Computed values

Formula, Space group, Theory, Remark, Formation energy per atom [eV/atom], lab value
TaYO4, P-4m2, PBE, doubtful: it includes the strain energy of another functional's geometry, -3.01, "TaYO4 (M' monoclinic, P2/c): formation enthalpy -2067 kJ/mol, or -3.571 eV/atom (powder, 298 K, oxide melt solution calorimetry with literature oxide enthalpies)"